According to SevenNet-l3i5 (machine-learned potential), hcp Ta (P63/mmc) (remark: without LO-TO splitting) has a highest zone-center phonon of 115 cm⁻¹.
At the PBE level, MgZnO2 (P3m1) (-3% uniaxial strain along [0001]) shows a calculated smallest direct gap of 1.864 eV. In experiments on MgZnO2 (alloy, P63mc), the band gap is 4.5 eV (film).
According to PBEsol, Al2PAs (R3m) (+1% uniaxial strain along [0001]) has a lattice constant a of 3.932 Å, a lattice constant c of 19.49 Å, a density of 3.052 g/cm³, a mean distance to the nearest neighbour of 2.398 Å, a shortest distance from Al to its first shell of neighbours of 2.381 Å and a longest distance from Al to its first shell of neighbours of 2.468 Å.
According to PBE, Ru (Fm-3m) has a bulk modulus of 308 GPa. Measurements on Ru (hcp, P63/mmc) find a bulk modulus of 327 GPa.
According to PBE, orthorhombic Si$_8$TaTi$_4$Zr$_3$ (Pmm2) has a formation energy of -0.48 eV per atom.
According to PBEsol, μ-Nb6Fe7 (R-3m) (+2% biaxial strain in the (0001) plane) has a magnetic moment of 0.72 μB per atom.
According to PBE+D3(BJ), zinc-blende ZnTe has a calculated smallest direct gap of 1.315 eV. When it is measured, the band gap is 2.26 eV (298 K).
According to HSE06@PBE, rhombohedral Na$_2$NbO$_6$Ta (R3) has a calculated band gap of 4.50 eV.
At the HSE06 level, B1 barium monotelluride ([001] axis strained uniaxially by +3.6%) shows a calculated smallest direct gap of 2.546 eV.
At the MACE-MPA-0 (machine-learned potential) level, monoclinic Cd$_2$Hg$_2$Se$_3$Te (Pm) shows a shear modulus (Hill average) of 12.92 GPa and a Young's modulus (Hill average) of 34.77 GPa.
At the PET-OMat-S (machine-learned potential) level, monoclinic GaSTeTl (Pm) (remark: doubtful: it relaxed to a cell whose proportions differ from the given one's by over 8%) shows a formation energy of -0.23 eV per atom.
According to r2SCAN, a nanosheet of Br$_8$CoZn$_3$ has a magnetic moment of 0.25 μB per atom.
At the PBE level, cubic lanthanum titanium trioxide shows a density of states within about 0.2 eV of the Fermi level of 0.420 states/eV per atom.
According to PBEsol, monoclinic N$_4$Nb$_3$Ta (C2) (sheared by +0.75% between the [100] and [001] axes) (remark: doubtful: the k-points may have missed a band edge, or a crossing of bands) has an electron effective mass of 0.48 electron masses.
According to rev-vdW-DF2, orthorhombic HfO$_8$Zr$_3$ (Amm2) (remark: doubtful) has a hole mass (harmonic mean over directions) of 1.511 m_e.
According to PBE, ReMoO6 (P4/mmm) has a formation energy of -1.79 eV per atom.
At the PBEsol level, cuprite (red copper oxide) (+1.5% biaxial strain parallel to (001)) shows a volume of 12.7 Å³ per atom. As measured, unstrained Cu2O (Pn-3m) has a volume of 12.97 Å³/atom (diffraction).
According to PBE, V3Al (Pm-3n) (spins alternating (111) planes) has a density of 5.382 g/cm³ and a mean distance to the nearest neighbour of 2.478 Å.
At the PBE level, cubic Pd$_3$Ru (Pm-3m) shows a shear modulus (Hill average) of 84.63 GPa, a Young's modulus (Hill average) of 222.6 GPa, an elastic constant C11 of 271.7 GPa, an elastic constant C12 of 165.7 GPa, an elastic constant C44 of 115.8 GPa and a Poisson's ratio (Hill average) of 0.315.
At the RPBE level, GaAl2P3 (P3m1) shows a calculated band gap of 1.60 eV.
According to rigid-ion Morse (force field), orthorhombic GeO$_4$Si (Cmmm) ([010] axis strained uniaxially by +2%) (remark: without LO-TO splitting) has a highest zone-center phonon of 986 cm⁻¹.
At the MACE-MPA-0 (machine-learned potential) level, TaSi2 (Cmcm) shows a volume of 14.5 Å³ per atom. Measurements on TaSi2 (P6422) find a volume of 14.47 Å³/atom (diffraction).
According to SevenNet-0 (machine-learned potential), AgMgAuSn (F-43m) has a volume of 20.0 Å³ per atom.
At the PBEsol level, tetragonal Co$_3$Pd$_2$ (I4/mmm) (AFM stacking of FM (110) layers) shows a density of 10.70 g/cm³ and a mean distance to the nearest neighbour of 2.488 Å.
According to CHGNet 0.3.0 (machine-learned potential), a nanosheet of SSeW (under an in-plane biaxial strain of -1.5%) (remark: without LO-TO splitting) has a highest zone-center phonon of 395 cm⁻¹.
According to r2SCAN, Li3Ag3SbAs (P3m1) has a density of states within about 0.2 eV of the Fermi level of 0.061 states/eV per atom.
At the PBEsol level, NaLaTi2O6 (I-42m) (remark: doubtful) shows a hole mass (harmonic mean over directions) of 1.953 m_e.
According to LDA, tetragonal LuNbS4 (#119) (under 3 GPa pressure) (remark: doubtful) has a density of states within about 0.2 eV of the Fermi level of 0.161 states/eV per atom.
At the PBE+D3(BJ) level, trigonal ReSSe (P3m1) shows a density of 9.232 g/cm³, a mean distance to the nearest neighbour of 2.451 Å, a lattice constant a of 3.148 Å, a lattice constant c of 24.92 Å and a mean distance from the Re site to its 6 nearest neighbours of 2.470 Å.
According to MS2, CrB-type CuZr (ε$_{biax}$ = +3% in the (100) plane, all other strains zero) has a density of states within about 0.2 eV of the Fermi level of 1.004 states/eV per atom and a mean Fermi velocity of 2.340 10⁵ m/s.
According to LDA, tetragonal Ba$_2$O$_6$RuTa (P4/mmm) (+1.2% biaxial strain parallel to (001)) has a calculated band gap of 0.00 eV.
At the PBE level, cubic SnTi$_3$ (Pm-3m) ([001] axis strained uniaxially by -0.75%) shows a lowest optical phonon at the zone centre (negative if imaginary) of 154.9 cm⁻¹.